Relaxed structures from a DFT study of Pt on Ti's site in Pb2ZrTiO6 (R3m)

They can include metastable forms and reference structures, such as a clean host or a free molecule. Learned potentials proposed many of the starting structures, and made any amorphous part.

A periodic cell (O36Pb12PtTi5Zr6, charge +4, net moment 2 μB), relaxed in HSE06 with forces of up to 0.18 eV/Å left:
60
Lattice="5.7339 -6.621 -4.7477 -2.867 8.2762 -4.7477 5.7339 6.621 4.7477" pbc="T T T"
O 4.345 2.104 -7.685
O 1.697 2.668 -7.472
Pt 2.937 1.618 -6.39
O 4.151 0.547 -5.394
O 5.976 -1.616 -5.325
O 3.549 3.218 -5.314
O 1.27 5.605 -5.267
O 4.096 5.994 -5.347
O 1.494 1.161 -5.166
O 6.741 5.239 -5.208
Pb 5.759 3.287 -4.585
Zr 2.844 5.032 -3.875
Zr 8.637 4.951 -3.863
Zr 5.738 -0.042 -3.844
O 4.579 4.302 -2.984
O 7.309 -0.729 -2.859
O 5.443 1.778 -2.92
O 7.204 3.778 -2.916
O 1.474 3.889 -2.923
O -1.27 4.212 -2.881
O 1.622 9.193 -2.907
O 4.288 -1.019 -2.846
O 2.692 6.665 -2.755
O 8.237 6.682 -2.818
O 4.3 8.935 -2.836
Pb 2.787 1.642 -2.558
Pb 5.809 -3.252 -2.503
Pb 8.642 1.677 -2.474
Pb 5.657 6.534 -2.504
Pb 0.121 6.63 -2.513
Ti 2.874 -1.671 -1.47
Ti 0.006 3.296 -1.478
Ti 2.94 8.392 -1.501
Ti 8.529 -1.693 -1.45
Ti 5.75 3.271 -1.428
O 2.918 -0.044 -0.58
O 1.343 2.367 -0.563
O 4.245 2.605 -0.559
O 5.881 4.956 -0.591
O 3.136 9.98 -0.576
O 4.11 12.614 -0.561
O 8.745 -0.141 -0.452
O 7.086 2.329 -0.521
O 9.995 2.612 -0.529
O 4.144 7.386 -0.479
O 1.115 8.057 -0.502
Pb 0.181 0.008 -0.248
Pb 5.796 0.071 -0.068
Pb 2.807 4.84 -0.052
Pb 8.569 4.939 0.031
Pb 5.749 9.86 0.003
Zr 2.92 1.635 0.854
Zr 8.672 1.624 0.896
Zr 5.611 6.551 0.923
O 2.599 3.371 1.831
O 7.284 5.853 1.834
O 8.418 3.381 1.862
O 5.572 8.33 1.925
O 4.317 5.539 2.029
Pb 5.81 3.286 2.247

A periodic cell (O36Pb12PtTi5Zr6, charge +4), relaxed in DD-RSH-CAM with forces of up to 0.10 eV/Å left:
60
Lattice="5.7339 -6.621 -4.7477 -2.867 8.2762 -4.7477 5.7339 6.621 4.7477" pbc="T T T"
O 4.39 2.115 -7.673
O 1.665 2.668 -7.565
Pt 2.946 1.714 -6.361
O 4.051 5.99 -5.353
O 5.937 -1.684 -5.258
O 4.256 0.653 -5.271
O 3.613 3.3 -5.335
O 1.025 5.211 -5.238
O 6.77 5.205 -5.25
O 1.304 1.505 -5.128
Pb 0.052 3.29 -4.578
Pb 5.775 3.27 -4.598
Zr 2.899 5.02 -3.867
Zr 8.657 5.016 -3.852
Zr 5.573 -0.05 -3.802
O 1.502 3.803 -2.962
O 7.252 3.807 -2.977
O 4.583 4.283 -2.969
O 7.273 -0.763 -2.879
O 5.545 1.789 -2.891
O -1.163 4.302 -2.913
O 4.323 8.884 -2.897
O 1.668 9.233 -2.884
O 2.737 6.681 -2.806
O 8.326 6.682 -2.781
O 4.26 -1.072 -2.743
Pb 2.688 1.632 -2.605
Pb 5.86 -3.315 -2.509
Pb 8.474 1.648 -2.534
Pb 5.716 6.576 -2.485
Pb 0.006 6.706 -2.41
Ti 2.787 -1.701 -1.486
Ti 8.515 -1.68 -1.487
Ti 3.023 8.325 -1.529
Ti -0.038 3.309 -1.423
Ti 5.713 3.267 -1.437
O 1.317 2.312 -0.611
O 7.072 2.35 -0.57
O 9.976 2.6 -0.562
O 5.932 4.978 -0.582
O 4.145 7.261 -0.552
O 4.032 12.647 -0.597
O 2.94 -0.161 -0.514
O 8.688 -0.165 -0.489
O 4.264 2.608 -0.548
O 1.323 8.187 -0.471
O 3.66 9.925 -0.536
Pb 0.151 0.049 -0.167
Pb 5.856 0.068 -0.066
Pb 2.725 4.863 -0.01
Pb 8.489 4.899 -0.017
Zr 2.971 1.61 0.845
Zr 8.694 1.628 0.888
Zr 5.583 6.544 0.905
O 2.575 3.341 1.809
O 8.31 3.382 1.826
O 5.486 8.407 1.794
O 7.255 5.89 1.865
O 4.272 5.546 1.998
Pb 5.837 3.277 2.24

A periodic cell (O36Pb12PtTi5Zr6, charge +3, net moment 3 μB), relaxed in DD-RSH-CAM with forces of up to 0.13 eV/Å left:
60
Lattice="5.7339 -6.621 -4.7477 -2.867 8.2762 -4.7477 5.7339 6.621 4.7477" pbc="T T T"
O 4.234 2.353 -7.67
Pt 2.878 1.66 -6.466
O 5.774 -1.638 -5.342
O 4.22 0.831 -5.343
O 2.914 3.224 -5.328
O 7.132 5.742 -5.298
O 1.418 5.794 -5.328
O 4.302 5.762 -5.293
Pb 5.816 3.379 -4.685
Zr 2.866 5.038 -3.86
Zr 8.599 5.006 -3.859
Zr 5.855 0.007 -3.827
O 4.295 -0.939 -2.909
O 5.676 1.754 -2.863
O 1.338 4.112 -2.913
O 7.095 4.056 -2.884
O 4.412 4.187 -2.86
O 8.54 6.742 -2.893
O 1.537 9.063 -2.883
O 4.211 9.056 -2.858
O 7.305 9.109 -2.897
O 7.235 -0.944 -2.825
O 2.848 6.707 -2.819
Pb 5.62 -3.039 -2.495
Pb 5.535 6.472 -2.454
Pb 0.22 6.551 -2.458
Pb 2.9 1.611 -2.41
Pb 8.674 1.749 -2.375
Pb 2.802 11.535 -2.406
Ti 2.83 -1.647 -1.468
Ti 0.031 3.316 -1.479
Ti 5.741 3.301 -1.466
Ti 2.893 8.301 -1.451
Ti 8.589 -1.666 -1.447
O 2.877 0.011 -0.615
O 1.429 2.492 -0.576
O 4.31 2.495 -0.559
O 10.042 2.517 -0.579
O 5.739 4.977 -0.571
O 1.414 7.489 -0.568
O 4.316 7.471 -0.561
O 7.223 7.53 -0.581
O 2.873 9.94 -0.556
O 4.297 12.445 -0.566
O 8.632 -0.02 -0.542
O 7.15 2.479 -0.545
Pb 5.731 0.116 -0.011
Pb 2.877 4.833 0.002
Pb 8.609 4.889 0.081
Pb 5.633 9.941 0.073
Zr 2.87 1.642 0.899
Zr 8.589 1.618 0.9
Zr 5.648 6.566 0.938
O 8.617 3.427 1.835
O 4.379 10.689 1.835
O 2.901 3.391 1.863
O 4.218 5.722 1.947
O 7.277 5.784 1.852
O 5.709 8.357 1.884
Pb 5.716 6.665 4.577

A periodic cell (O36Pb12PtTi5Zr6, charge +2, net moment 2 μB), relaxed in DD-RSH-CAM with forces of up to 0.10 eV/Å left:
60
Lattice="5.7339 -6.621 -4.7477 -2.867 8.2762 -4.7477 5.7339 6.621 4.7477" pbc="T T T"
O 4.203 2.46 -7.637
Pt 2.867 1.708 -6.434
O 2.888 3.369 -5.351
O 5.734 -1.63 -5.323
O 4.224 0.905 -5.318
O 1.409 5.829 -5.316
O 4.322 5.828 -5.286
O 7.158 5.765 -5.303
Pb 2.89 -1.719 -4.665
Pb 5.792 3.341 -4.703
Pb 2.87 8.251 -4.73
Zr 2.861 4.897 -3.926
Zr 5.837 -0.031 -3.801
Zr 8.594 5.017 -3.844
O 4.228 -0.858 -2.897
O 5.685 1.754 -2.877
O 1.307 4.145 -2.873
O 7.1 4.051 -2.886
O 4.418 4.167 -2.865
O 2.853 6.677 -2.877
O 8.582 6.764 -2.897
O 1.523 9.034 -2.875
O 4.215 9.035 -2.866
O 7.286 9.126 -2.886
O 7.271 -0.892 -2.823
Pb 0.263 6.531 -2.468
Pb 5.465 6.477 -2.48
Pb 5.756 -3.264 -2.423
Pb 2.896 1.564 -2.415
Pb 8.653 1.77 -2.396
Pb 2.867 11.562 -2.39
Ti 2.862 -1.653 -1.48
Ti 8.61 -1.649 -1.452
Ti 0.022 3.324 -1.475
Ti 5.741 3.293 -1.47
Ti 2.872 8.295 -1.456
O 2.85 0.008 -0.594
O 1.413 2.504 -0.571
O 4.3 2.509 -0.555
O 7.158 2.487 -0.559
O 10.033 2.523 -0.58
O 5.74 4.976 -0.58
O 4.288 7.44 -0.574
O 1.424 7.463 -0.571
O 7.23 7.551 -0.57
O 2.88 9.924 -0.559
O 4.306 12.425 -0.58
O 8.66 -0.008 -0.546
Pb 2.886 4.855 0.005
Pb 5.656 9.95 0.047
Zr 2.891 1.645 0.89
Zr 8.58 1.625 0.883
Zr 5.657 6.569 0.926
O 8.59 3.425 1.834
O 4.367 10.685 1.839
O 2.859 3.394 1.873
O 4.229 5.707 1.922
O 7.249 5.77 1.858
O 5.723 8.359 1.864
Pb 5.722 6.641 4.61

A periodic cell (O36Pb12PtTi5Zr6), relaxed in DD-RSH-CAM with forces of up to 0.45 eV/Å left:
60
Lattice="5.7339 -6.621 -4.7477 -2.867 8.2762 -4.7477 5.7339 6.621 4.7477" pbc="T T T"
O 4.225 2.44 -7.633
Pt 2.868 1.644 -6.409
O 5.76 -1.676 -5.328
O 4.303 0.746 -5.324
O 2.932 3.323 -5.291
O 1.367 5.789 -5.291
O 4.277 5.827 -5.335
O 7.114 5.796 -5.295
Pb 5.628 3.275 -4.744
Zr 5.691 -0.005 -3.87
Zr 8.561 4.915 -3.896
Zr 2.85 4.956 -3.876
O 4.166 -0.885 -2.859
O 7.204 -0.867 -2.889
O 5.662 1.748 -2.888
O 7.1 4.036 -2.86
O 1.367 4.058 -2.865
O 4.397 4.124 -2.879
O 2.894 6.719 -2.883
O 8.605 6.692 -2.883
O 1.537 9.072 -2.855
O 4.229 9.076 -2.921
O 7.219 9.093 -2.806
Pb 5.917 -3.327 -2.408
Pb 8.539 1.644 -2.398
Pb 2.851 1.676 -2.415
Pb -0.081 6.483 -2.413
Pb 5.667 6.626 -2.393
Ti 2.916 -1.681 -1.51
Ti 8.652 -1.657 -1.482
Ti -0.02 3.277 -1.486
Ti 5.728 3.309 -1.49
Ti 2.817 8.25 -1.496
O 2.763 -0.003 -0.577
O 8.55 -0.001 -0.582
O 1.367 2.441 -0.584
O 7.105 2.445 -0.578
O 4.262 2.49 -0.576
O 9.999 2.497 -0.593
O 5.726 4.94 -0.574
O 4.283 7.435 -0.603
O 1.461 7.456 -0.55
O 2.929 9.932 -0.586
O 4.24 12.494 -0.585
O 7.157 7.408 -0.544
Pb 0.232 -0.098 -0.16
Pb 5.88 -0.004 -0.004
Pb 2.802 4.968 0.021
Pb 8.513 5.104 -0.023
Pb 5.75 9.9 -0.002
Zr 2.94 1.633 0.873
Zr 8.672 1.666 0.879
Zr 5.693 6.628 0.862
O 2.756 3.396 1.859
O 8.468 3.406 1.898
O 4.177 5.749 1.884
O 7.196 5.777 1.87
O 5.671 8.382 1.865
O 4.407 10.779 1.851
Pb 5.928 3.24 2.301

A periodic cell (O36Pb12PtTi5Zr6, charge -1, net moment 1 μB), relaxed in DD-RSH-CAM with forces of up to 0.11 eV/Å left:
60
Lattice="5.7339 -6.621 -4.7477 -2.867 8.2762 -4.7477 5.7339 6.621 4.7477" pbc="T T T"
O 4.388 2.376 -7.851
Pb 3.052 4.944 -7.132
Pt 2.872 1.655 -6.376
O 5.746 -1.68 -5.342
O 4.328 0.762 -5.296
O 2.964 3.385 -5.307
O 1.4 5.803 -5.311
O 4.27 5.84 -5.325
O 7.122 5.782 -5.294
Pb 5.627 3.278 -4.739
Pb 3.026 8.233 -4.736
Zr 5.685 -0.01 -3.872
Zr 2.853 4.96 -3.871
Zr 8.57 4.954 -3.876
O 4.154 -0.919 -2.895
O 7.198 -0.885 -2.9
O 5.717 1.731 -2.909
O 1.347 4.036 -2.897
O 7.082 4.04 -2.857
O 4.376 4.069 -2.888
O 2.87 6.71 -2.884
O 4.274 9.006 -2.881
O 1.577 9.05 -2.889
O 7.241 9.089 -2.854
O 8.593 6.658 -2.847
Pb 2.862 1.717 -2.429
Pb 8.532 1.698 -2.388
Pb -0.073 6.669 -2.398
Pb 5.712 6.71 -2.343
Ti 2.927 -1.664 -1.503
Ti 8.661 -1.649 -1.47
Ti -0.031 3.319 -1.491
Ti 5.744 3.342 -1.506
Ti 2.827 8.272 -1.489
O 2.828 -0.009 -0.659
O 4.281 2.454 -0.667
O 8.547 -0.001 -0.583
O 1.397 2.454 -0.629
O 7.135 2.462 -0.58
O 10.009 2.502 -0.577
O 1.413 7.444 -0.596
O 2.904 9.914 -0.58
O 4.273 12.443 -0.565
O 5.662 4.881 -0.54
O 6.919 7.321 -0.482
O 4.177 7.376 -0.549
Pb 0.249 0.04 -0.106
Pb 2.789 5.034 0.015
Pb 8.506 5.097 0.001
Pb 5.743 9.879 0.04
Zr 3.021 1.708 0.837
Zr 8.661 1.668 0.878
Zr 5.663 6.614 0.925
O 2.764 3.386 1.882
O 8.474 3.391 1.89
O 4.119 5.686 1.896
O 7.156 5.685 1.886
O 5.641 8.362 1.897
O 4.371 10.704 1.854
Pb 5.945 3.336 2.331

A periodic cell (O36Pb12PtTi5Zr6, charge -2), relaxed in DD-RSH-CAM:
60
Lattice="5.7339 -6.621 -4.7477 -2.867 8.2762 -4.7477 5.7339 6.621 4.7477" pbc="T T T"
O 4.475 2.644 -7.123
Pt 3.235 1.903 -5.701
O 4.345 0.269 -5.476
O 2.357 3.668 -5.444
O 7.182 5.817 -5.402
O 5.856 -1.752 -5.283
O 4.361 5.754 -5.292
O 1.477 6.043 -5.304
O 1.55 0.899 -5.038
Pb 2.95 -1.506 -4.772
Pb 0.073 3.299 -4.765
Pb 8.389 8.18 -4.796
Pb 5.755 3.323 -4.747
Zr 5.821 -0.026 -3.916
Zr 8.596 4.855 -3.924
Zr 2.862 5.042 -3.867
O 8.503 6.652 -3.124
O 7.104 9.041 -3.122
O 7.267 -0.912 -2.863
O 4.196 -0.8 -2.915
O 5.614 1.727 -2.947
O 4.296 4.034 -2.903
O 1.338 4.087 -2.884
O 7.04 4.104 -2.855
O 2.817 6.786 -2.875
O 4.227 9.079 -2.861
O 1.585 9.203 -2.932
O 2.992 -3.218 -2.797
Pb 5.447 -3.296 -2.478
Pb 8.793 1.522 -2.459
Pb -0.175 6.405 -2.527
Pb 3.105 1.715 -2.424
Pb 6.236 7.003 -2.411
Ti 8.527 -1.681 -1.514
Ti 2.791 -1.612 -1.451
Ti 0.041 3.264 -1.451
Ti 5.758 3.407 -1.492
Ti 2.913 8.207 -1.499
O 8.63 -0.008 -0.638
O 4.285 2.529 -0.596
O 7.077 2.479 -0.608
O 10.002 2.51 -0.612
O 2.817 9.939 -0.622
O 2.859 0.022 -0.466
O 1.381 2.45 -0.475
O 5.694 4.946 -0.492
O 1.465 7.489 -0.544
O 4.291 7.513 -0.525
O 4.394 12.385 -0.514
Pb 5.565 0.024 -0.017
Pb 2.973 4.936 -0.023
Zr 8.46 1.761 0.818
Zr 2.766 1.633 0.943
Zr 5.795 6.62 0.914
O 3.028 3.477 1.808
O 4.188 5.874 1.86
O 5.619 8.388 1.908
O 4.382 10.835 1.945
O 7.232 5.733 1.968
Pb 5.535 3.171 2.269

A periodic cell (O36Pb12PtTi5Zr6, charge +1, net moment 1 μB), relaxed in DD-RSH-CAM with forces of up to 0.15 eV/Å left:
60
Lattice="5.7339 -6.621 -4.7477 -2.867 8.2762 -4.7477 5.7339 6.621 4.7477" pbc="T T T"
O 4.245 2.427 -7.653
Pt 2.925 1.68 -6.417
O 4.404 0.866 -5.357
O 5.754 -1.671 -5.335
O 3.01 3.351 -5.321
O 1.371 5.811 -5.295
O 4.276 5.849 -5.317
O 7.113 5.811 -5.28
Pb 5.621 3.244 -4.769
Pb 3.004 8.261 -4.748
Zr 5.682 0 -3.864
Zr 2.812 4.922 -3.9
Zr 8.529 4.951 -3.871
O 4.162 -0.873 -2.868
O 7.187 -0.887 -2.889
O 5.686 1.76 -2.87
O 1.349 4.055 -2.872
O 4.412 4.177 -2.882
O 2.975 6.699 -2.877
O 8.674 6.72 -2.88
O 4.223 9.105 -2.909
O 7.103 4.052 -2.834
O 1.539 9.039 -2.847
O 7.292 9.113 -2.838
Pb 5.464 6.445 -2.49
Pb 5.914 -3.296 -2.437
Pb 2.808 1.614 -2.423
Pb 8.516 1.687 -2.39
Pb -0.055 6.516 -2.405
Pb 3.045 11.487 -2.43
Ti 2.911 -1.673 -1.502
Ti 8.625 -1.66 -1.462
Ti -0.018 3.27 -1.489
Ti 5.724 3.303 -1.481
Ti 2.837 8.259 -1.48
O 2.76 0.007 -0.595
O 8.539 0.01 -0.568
O 1.373 2.465 -0.573
O 4.269 2.487 -0.573
O 7.118 2.491 -0.56
O 9.979 2.541 -0.588
O 5.722 4.971 -0.58
O 4.344 7.465 -0.605
O 2.935 9.932 -0.571
O 4.256 12.482 -0.603
O 1.504 7.438 -0.543
O 7.3 7.554 -0.521
Pb 0.205 -0.105 -0.165
Pb 2.714 4.923 0.005
Pb 8.534 4.899 0.03
Pb 5.634 9.907 0.042
Zr 2.96 1.643 0.875
Zr 8.686 1.612 0.892
Zr 5.591 6.568 0.909
O 7.194 5.803 1.818
O 4.396 10.754 1.821
O 2.753 3.386 1.876
O 8.493 3.429 1.851
O 4.148 5.732 1.913
O 5.668 8.361 1.873

A periodic cell (O36Pb12PtTi5Zr6, charge +4, net moment 2 μB), relaxed in DD-RSH-CAM with forces of up to 0.13 eV/Å left:
60
Lattice="5.7339 -6.621 -4.7477 -2.867 8.2762 -4.7477 5.7339 6.621 4.7477" pbc="T T T"
O 4.349 2.175 -7.732
O 1.675 2.656 -7.544
Pt 2.969 1.66 -6.443
O 4.211 0.619 -5.411
O 5.95 -1.614 -5.319
O 6.794 1.42 -5.26
O 3.583 3.255 -5.343
O 1.289 5.653 -5.265
O 4.111 5.99 -5.329
O 1.542 1.127 -5.215
O 6.739 5.248 -5.2
Pb 5.769 3.295 -4.57
Zr 2.849 5.014 -3.884
Zr 8.619 4.976 -3.877
Zr 5.754 -0.055 -3.807
O 4.567 4.284 -2.977
O 4.254 -0.971 -2.857
O 5.481 1.785 -2.911
O 7.187 3.818 -2.911
O 1.439 3.958 -2.904
O 8.32 6.71 -2.882
O 1.62 9.141 -2.916
O 7.281 -0.791 -2.835
O 2.717 6.651 -2.764
O 4.276 8.963 -2.836
Pb 5.854 -3.295 -2.482
Pb 2.793 1.584 -2.505
Pb 5.628 6.497 -2.477
Pb 0.19 6.603 -2.516
Pb 8.625 1.747 -2.412
Ti 2.89 -1.681 -1.476
Ti 0.018 3.303 -1.469
Ti 2.949 8.391 -1.508
Ti 8.524 -1.688 -1.447
Ti 5.735 3.279 -1.43
O 2.874 -0.032 -0.612
O 1.355 2.421 -0.565
O 4.244 2.602 -0.566
O 9.988 2.601 -0.554
O 5.836 4.972 -0.589
O 3.094 9.969 -0.591
O 4.139 12.571 -0.588
O 8.686 -0.118 -0.455
O 7.084 2.38 -0.539
O 4.16 7.402 -0.497
Pb 0.194 -0.001 -0.215
Pb 5.837 0.051 -0.049
Pb 2.779 4.793 -0.036
Pb 8.526 4.86 0.069
Pb 5.693 9.866 0.078
Zr 2.948 1.628 0.859
Zr 8.701 1.589 0.906
Zr 5.563 6.531 0.963
O 2.612 3.361 1.839
O 8.427 3.39 1.847
O 7.247 5.835 1.822
O 4.429 10.778 1.838
O 5.607 8.327 1.923
O 4.282 5.54 2.054
Pb 5.858 3.265 2.265

A periodic cell (O36Pb12PtTi5Zr6, charge -1, atomic moments summing to 1 μB), relaxed in r2SCAN with forces of up to 0.20 eV/Å left:
60
Lattice="5.7339 -6.621 -4.7477 -2.867 8.2762 -4.7477 5.7339 6.621 4.7477" pbc="T T T"
O 4.416 2.258 -7.83
Pt 2.87 1.654 -6.364
O 5.824 -1.674 -5.313
O 4.276 0.71 -5.261
O 3.02 3.376 -5.289
O 1.357 5.744 -5.262
O 7.072 5.714 -5.256
O 4.216 5.896 -5.305
Pb 5.653 3.288 -4.799
Zr 5.701 -0.01 -3.888
Zr 2.859 4.962 -3.881
Zr 8.585 4.955 -3.892
O 4.215 -0.995 -2.879
O 7.243 -0.838 -2.881
O 5.662 1.731 -2.878
O 1.395 3.967 -2.871
O 4.425 4.139 -2.876
O 2.797 6.703 -2.854
O 4.302 8.939 -2.852
O 1.603 9.113 -2.88
O 7.27 9.147 -2.86
O 7.138 3.975 -2.832
O 8.509 6.632 -2.806
Pb 2.883 1.717 -2.482
Pb -0.059 6.655 -2.47
Pb 5.881 -3.31 -2.444
Pb 8.539 1.691 -2.448
Pb 5.713 6.718 -2.407
Ti 2.919 -1.659 -1.513
Ti 8.642 -1.655 -1.488
Ti -0.026 3.313 -1.501
Ti 5.753 3.342 -1.515
Ti 2.833 8.272 -1.502
O 2.891 0.015 -0.648
O 8.581 0.008 -0.568
O 1.372 2.395 -0.584
O 4.244 2.518 -0.647
O 9.967 2.568 -0.554
O 1.371 7.5 -0.575
O 2.965 9.928 -0.563
O 7.1 2.403 -0.531
O 5.732 4.909 -0.513
O 4.142 7.315 -0.511
O 6.894 7.444 -0.494
O 4.226 12.516 -0.539
Pb 0.222 0.032 -0.147
Pb 5.87 -0.03 -0.052
Pb 2.812 5.034 -0.057
Pb 8.541 5.086 -0.071
Pb 5.761 9.876 -0.036
Zr 2.99 1.699 0.829
Zr 8.647 1.667 0.863
Zr 5.672 6.616 0.909
O 2.684 3.368 1.917
O 8.413 3.382 1.921
O 4.179 5.615 1.912
O 7.206 5.753 1.901
O 5.572 8.353 1.927
O 4.42 10.769 1.873
Pb 5.911 3.347 2.287

A periodic cell (O36Pb12PtTi5Zr6, charge -1, atomic moments summing to 1 μB), relaxed in r2SCAN with forces of up to 0.19 eV/Å left:
60
Lattice="5.7339 -6.621 -4.7477 -2.867 8.2762 -4.7477 5.7339 6.621 4.7477" pbc="T T T"
O 4.357 2.356 -7.824
Pt 2.869 1.654 -6.368
O 5.772 -1.667 -5.318
O 4.325 0.782 -5.275
O 2.968 3.371 -5.283
O 1.392 5.793 -5.274
O 7.113 5.756 -5.277
O 4.247 5.85 -5.304
Pb 5.643 3.28 -4.789
Zr 5.694 -0.011 -3.883
Zr 2.857 4.96 -3.882
Zr 8.578 4.957 -3.89
O 4.165 -0.923 -2.883
O 7.2 -0.887 -2.871
O 5.727 1.736 -2.884
O 1.36 4.027 -2.873
O 4.392 4.087 -2.871
O 2.864 6.707 -2.86
O 4.263 9.002 -2.857
O 1.561 9.055 -2.866
O 7.101 4.036 -2.833
O 8.586 6.644 -2.822
O 7.226 9.101 -2.838
Pb 2.87 1.721 -2.475
Pb -0.068 6.662 -2.453
Pb 5.9 -3.33 -2.439
Pb 8.535 1.695 -2.437
Pb 5.717 6.704 -2.401
Ti 2.917 -1.661 -1.513
Ti 8.644 -1.656 -1.49
Ti -0.024 3.316 -1.5
Ti 5.748 3.338 -1.513
Ti 2.834 8.271 -1.503
O 4.273 2.455 -0.651
O 2.817 0.011 -0.637
O 8.53 0.007 -0.566
O 1.406 2.443 -0.597
O 10.004 2.507 -0.557
O 1.414 7.441 -0.566
O 2.924 9.923 -0.556
O 7.134 2.448 -0.542
O 5.67 4.9 -0.509
O 6.968 7.337 -0.491
O 4.196 7.365 -0.529
O 4.261 12.45 -0.541
Pb 0.231 0.038 -0.148
Pb 8.507 5.091 -0.066
Pb 5.886 -0.034 -0.049
Pb 2.801 5.031 -0.05
Pb 5.748 9.886 -0.023
Zr 2.997 1.699 0.829
Zr 8.65 1.663 0.863
Zr 5.67 6.613 0.908
O 2.735 3.381 1.904
O 8.46 3.392 1.909
O 4.132 5.684 1.904
O 7.158 5.694 1.916
O 5.644 8.355 1.916
O 4.39 10.713 1.87
Pb 5.931 3.337 2.279
